* CdZn3S4 (Pm), -1.6% biaxial strain in the (100) plane: DFT-PBEsol lattice constant a 6.418 Å, lattice constant b 3.790 Å, lattice constant c 6.615 Å, density 4.508 g/cm³, mean distance to the nearest neighbour 2.328 Å, shortest distance from Zn to its first shell of neighbours 2.281 Å
* BP (P-6m2), +2% biaxial strain in the (0001) plane: HSE06@PBE calculated band gap 1.12 eV; vs experimental value: unstrained BP (F-43m): band gap = 2.1 eV (indirect)
* SrZrCo4Ge4 (C2/m), +2.25% biaxial strain in the (010) plane: DFT-PBEsol density of states within about 0.2 eV of the Fermi level 0.649 states/eV per atom, energy relative to the unstrained cell 9.799 meV/atom, mean in-plane stress, positive in tension 4.506 GPa
* O6 Pb2 Sn1 Ti1 (P4/mmm): DFT-PBE (remark: doubtful) hole mass (harmonic mean over directions) 0.538 m_e
* monoclinic HfO2: DFT-PBE electron effective mass 1.30 electron masses
* In4BP5 (Cm): DFT-PBE formation energy -0.09 eV per atom
* cubic spinel CuCr2O4: HSEsol largest spin moment on one atom 2.863 μB; vs experimental value: CuCr2O4 (Fddd): ordered moment = 2.61 μB (for Cr, 2 K, neutron powder diffraction)
* Nb4 S1 Se4 Te3, free-standing 2D crystal, uniaxial strain of +3.2% parallel to the shortest primitive vector: DFT-HSE06 (remark: doubtful: the step to a band edge, which was taken from another method's bands, may not hold here) calculated band gap 0.00 eV
* Cl2 Cu4 O1 (I4/mmm), at 9 GPa: DFT-PBEsol change in volume -8.957 %
* Ni2AuGe (Fm-3m): MACE-MPA-0 (machine-learned potential) elastic constant C11 150.1 GPa, elastic constant C12 161.2 GPa, elastic constant C44 -23.45 GPa
* Ag1 N4 Sc2 Ti1 (P-6m2), -1.5% (0001) biaxial strain, out-of-plane dimension fixed: revPBE density of states within about 0.2 eV of the Fermi level 0.172 states/eV per atom, energy relative to the unstrained cell 6.599 meV/atom, mean in-plane stress, positive in tension -5.708 GPa
* Hf1 Si4 Ti1 Zr2 (Pmm2): MACE-MPA-0 (machine-learned potential) lowest optical phonon at the zone centre (negative if imaginary) 52.48 cm⁻¹
* C15 Laves phase BaPd2 (Fd-3m): PET-OMat-S (machine-learned potential) lowest optical phonon at the zone centre (negative if imaginary) 81.44 cm⁻¹
* C1 Ge1 Sn2 (P63mc), (0001)-plane biaxial strain: +1%: DFT-PBEsol volume 22.1 Å³ per atom
* GeZn4O5 (R3m): DFT-PBE volume 13.1 Å³ per atom
* WMo3O12 (Pm): DFT-HSE06 calculated smallest direct gap 3.535 eV
* B2 CoGa (Pm-3m): DFT-PBE volume 12.1 Å³ per atom; vs experimental value: volume = 11.92 Å³/atom (diffraction)
* gamma′-Pt3Al: DFT-PBE density of states within about 0.2 eV of the Fermi level 0.696 states/eV per atom, mean Fermi velocity 3.736 10⁵ m/s
* Co3 Fe1 Ni3 Pt1 (P4mm): EAM (force field) shear modulus (Hill average) 60.53 GPa, Young's modulus (Hill average) 163.2 GPa, elastic constant C11 228.0 GPa, elastic constant C12 153.1 GPa, elastic constant C13 163.6 GPa, elastic constant C33 198.8 GPa
* Ga1 In1 Te2, free-standing 2D crystal: DFT-PBEsol (remark: doubtful) electron affinity 4.03 eV
* Ge2 Mg1 O6 Zn1 (R3): optB88-vdW+U electron effective mass 0.29 electron masses
* SrMgHfZrO6 (Pmm2): vdW-DF-cx calculated band gap 2.93 eV
* Rh3Al4 (Cm): MACE-MPA-0 (machine-learned potential) lowest optical phonon at the zone centre (negative if imaginary) 79.55 cm⁻¹
* gamma''-FeN: revPBE (remark: doubtful) calculated band gap 0.00 eV